According to HSE, manganese replacing magnesium in rocksalt MgSe (1 in 27) has a net spin magnetization integrated over the cell of 5 μB and a highest spin moment of any atom of 4.623 μB.
According to HSE06@PBE, a neutral bismuth vacancy in demicheleite-(Cl) (BiSCl) (Pnma, #62) (24-atom cell) has a calculated widest DOS gap near the Fermi level EF of 1.115 eV, a calculated HOMO-LUMO energy gap ΔEHL of 0.636 eV, a net spin magnetization integrated over the cell of 1 μB and a highest spin moment of any atom of 0.134 μB. Experimentally, undoped BiSCl (Pnma) has a band gap of 1.89 eV (experimental value quoted from Springer Materials).
At the HSE level, tantalum replacing zirconium in zirconium fluoride (ZrF4) (I4_1/amd, #141) (1 in 8) shows a calculated widest DOS gap near the Fermi level EF of 5.716 eV, a calculated HOMO-LUMO energy gap ΔEHL of 2.367 eV, a net spin magnetization integrated over the cell of 1 μB and a highest spin moment of any atom of 0.577 μB.
According to GGA-PBEsol, a (101) slab of zirconium indium nitride (Zr4In2N) (I4_1/amd, #141) (8.7 Å film) has a density of states within about 0.2 eV of the Fermi energy of 0.917 states/eV per atom.
At the r2SCAN-L level, indium gallium aluminum arsenide (InGa3Al8As12) (Cm, #8) (remark: doubtful) shows an effective mass of electrons of 0.11 m₀.
According to r²SCAN, intermetallic CrCo4 (I4/m, #87) (remark: doubtful) has a magnetization M of 0.9 μB/atom.
According to HSE, a (100) slab of intermetallic Rh2Pt (Pnma, #62) (5.4 Å film) has a calculated band gap Eg of 0.0 eV.
According to HSE, BiVO4 (Pbcn) has a unit-cell parameter a of 5.021 Å, a length of lattice vector b of 12.00 Å, a cell parameter along the c axis of 5.340 Å, a volumetric mass density of 6.689 g/cm^3, an average nearest-neighbour interatomic distance of 1.807 Å and an average distance d_avg from Bi to the 8 nearest atoms of 2.485 Å. In the lab, BiVO4 (Pbcn) shows a = 5.06, b = 12.02, c = 5.332 Å (diffraction, on the paper's own axes) and a density of 6.57 g/cm³ (pucherite).
At the GGA-PBEsol level, a (110) slab of cadmium mercury telluride (CdHgTe2) (I-42d, #122) (11.5 Å film) shows a surface energy γ of 0.2 J/m^2.
According to HSE, a nanosheet of PbGe2Br6 (C2/m, #12) (3 layers) (remark: doubtful) has a directionally averaged hole effective mass (harmonic mean) of 1.283 m₀.
At the LDA level, ZnTa2Br2Cl4 (C2/m, #12) (remark: doubtful: it includes the strain energy of another functional's geometry) shows a formation energy referenced to the C2/m phases of Ta2ZnBr6 and Ta2ZnCl6 of 12.64 meV per atom.
According to HSE, a (110) slab of intermetallic Mn4FePtNi4 (P4mm, #99) (6.1 Å film) has a calculated band gap Eg of 0.0 eV.
According to AM05, a neutral niobium vacancy (14-fold site) in intermetallic Ta2Nb2W7Mo (P3m1, #156) (36-atom cell, from the pure elements) (remark: doubtful: it includes the strain energy of another functional's geometry) has a formation enthalpy of 4.9 eV.
At the GGA-PBEsol level, neutral antisite cobalt on the ruthenium sublattice (next to 3 Co and 9 Ru) in intermetallic Ru3Co (P-6m2, #187) (36-atom cell, Co-rich) shows a formation enthalpy of 0.3 eV.
According to TM, a (100) slab of intermetallic ScPtAg (P4/nmm, #129) (8.7 Å film) has a WF of 3.9 eV.
According to r²SCAN, zirconium replacing titanium (15-fold site) in intermetallic Ti5Sn3 (P6_3/mcm, #193) (1 in 20) has a density of states within about 0.4 eV of the Fermi energy of 0.818 states/eV per atom.
According to MS0, a (110) slab of intermetallic Ba2SrMg (P4/mmm, #123) (15.3 Å film) (remark: doubtful: it includes the strain energy of another functional's geometry) has a surface energy γ of 0.4 J/m^2.
At the HSE level, a neutral aluminum vacancy (site 1 of 6) in intermetallic Ir3RhAl6 (P3m1, #156) (30-atom cell, from the pure elements) (remark: doubtful: it includes the strain energy of another functional's geometry) shows a formation enthalpy of 3.4 eV.
At the r2SCAN+rVV10 level, a (100) slab of intermetallic CaPt2Ga2 (I4/mmm, #139) (6.1 Å film) (remark: doubtful) shows a density of states within about 0.2 eV of the Fermi energy of 0.350 states/eV per atom.
According to LDA, a (010) slab of intermetallic Y3RhNi (P2_1/m, #11) (7.9 Å film) (remark: doubtful: it includes the strain energy of another functional's geometry) has a surface energy γ of 1.5 J/m^2.
According to r2SCAN+SOC, Sr4Ca3Au2 (C2/m) has a density of states within about 0.4 eV of the Fermi energy of 0.906 states/eV per atom.
At the HISS level, aluminum replacing gallium (site 2 of 2) in manganese gallium oxide (MnGa2O4) (I-4, #82) (1 in 10) shows a calculated widest DOS gap near the Fermi level EF of 3.799 eV, a calculated HOMO-LUMO energy gap ΔEHL of 3.799 eV, a net spin magnetization integrated over the cell of 25 μB and a highest spin moment of any atom of 4.335 μB.
According to r²SCAN, a (11-20) slab of Sc2AsS (R-3m, #166) (3.7 Å film) has a surface energy γ of 1.1 J/m^2.
According to r2SCAN+rVV10+SOC, a (11-20) slab of intermetallic BaMgCu2 (P6_3/mmc, #194) (9.0 Å film) has a calculated band gap Eg of 0.0 eV.
At the r²SCAN level, a (100) slab of Ba3SiCl2 (Immm, #71) (11.7 Å film) shows an average nearest-neighbour interatomic distance of 3.154 Å, an extent of the slab's atomic coordinates along the surface normal of 9.646 Å and a minimum atomic pair distance r_min of 3.100 Å.
At the HSE level, a neutral Al vacancy (site 3 of 4) in ScGaAl4N6 (P3m1) (36-atom cell, from the pure elements) shows a formation enthalpy of 9.7 eV.
At the TM level, V substituting for Nb (next to 2 Au and 12 Nb) in Nb3Au2 (I4/mmm) (1 in 15) shows a density of states within about 0.4 eV of the Fermi energy of 0.675 states/eV per atom.
At the HSE level, copper oxide (CuO) (P4_2/mmc, #131) shows a B0 of 158 GPa.
At the r²SCAN level, the (110) surface of BaSrMgIn (F-43m) (8.8 Å film) shows a WF of 2.9 eV.
At the HSE06+D3(BJ) level, niobium replacing zirconium (site 2 of 3) in Zr3S2Te4 (P3m1, #156) (1 in 12) (remark: doubtful) shows a density of states within about 0.4 eV of the Fermi energy of 0.228 states/eV per atom.
At the HSE level, bismuth replacing beryllium in Tl2BeGeTe4 (I-42m, #121) (1 in 4) shows a calculated widest DOS gap near the Fermi level EF of 0.504 eV and a calculated HOMO-LUMO energy gap ΔEHL of 0.000 eV.
At the GGA-PBEsol level, a (11-20) slab of barium strontium platinum germanide (BaSrPtGe) (R3m, #160) (8.8 Å film) shows a WF of 2.8 eV.